Crystal; Symmetry; System; measured; Theory; Remark; Result
Al6Ag3Nb4Si3; Pmm2, orthorhombic; -; -; GGA-PBE; -; enthalpy of formation -0.2 eV atom⁻¹
ScBi2FeO6; R3; neutral Fe-on-Bi antisite (site 2 of 2), 30-atom cell; -; GGA-PBEsol; not the ground state; "avg. 1NN radial relaxation around the defect (+ outward, − inward) -0.194 Å; largest atomic shift in the host crystal 0.327 Å"
SnCSi10; C222, orthorhombic; -; -; GFN1-xTB (tight binding); -; "Voigt–Reuss–Hill shear modulus 48.85 GPa; Hill Young's modulus EH 125.7 GPa; maximum phonon frequency at Γ (simulation cell) 529.6 1/cm; mixing enthalpy with respect to I-4m2 CSi5 and I-4m2 SnSi5 -32.12 meV atom⁻¹; polycrystalline Poisson's ratio ν (Hill average) 0.287; empirical Vickers hardness estimate 7.376 GPa"
rock-salt BaS; Fm-3m; (110) surface, 8.9 Å film; BaS (cubic, Fm-3m): ionisation energy = 4.9 eV (298 K, photoelectric threshold); DFT-LDA; -; ionization energy 4.1 eV
Si2GeN4 (010) surface; P21/m, monoclinic; thickness t = 7.4 Å; -; DFT-LDA; -; ionization energy 6.1 eV
Mo3TiS8; P-6m2, hexagonal; -; -; rVV10; -; "lattice parameter a 3.251 Å; c-axis lattice parameter 24.61 Å"
TaAgS3; Cmcm, orthorhombic; -; a = 3.376, b = 14.061, c = 7.749 Å (diffraction, on the paper's own axes); GGA-PBE; -; "lattice parameter a 3.393 Å; unit-cell edge length b 14.31 Å; c-axis lattice parameter 7.777 Å"
ZrTiO4; P2/c; (001) surface, 10.2 Å film; -; GGA-PBEsol; -; "mean nearest-neighbour distance 1.928 Å; distance between the top and bottom atomic planes of the slab 8.620 Å; min. internuclear distance 1.793 Å"